B2 LuIr; PET-OMAD-S (machine-learned potential) (remark: without LO-TO splitting); highest-frequency Γ mode without LO–TO splitting 126 1/cm
β-InSe; PBE+D3(BJ) (remark: without LO-TO splitting); highest-frequency Γ mode without LO–TO splitting 224 1/cm; vs experiment: highest zone-centre phonon 227 cm⁻¹ (micro-Raman at room temperature)
ordered AlP$_{0.5}$As$_{0.5}$ [No. 8]; GFN1-xTB (tight binding) (remark: without LO-TO splitting); highest-frequency Γ mode without LO–TO splitting 400 1/cm
CdS [No. 152]; PBEsol (remark: without LO-TO splitting); highest-frequency Γ mode without LO–TO splitting 294 1/cm; vs experiment: CdS (F-43m): highest zone-centre phonon 246 cm⁻¹ (film, 4.1 nm, 100 K, in situ resonant Raman)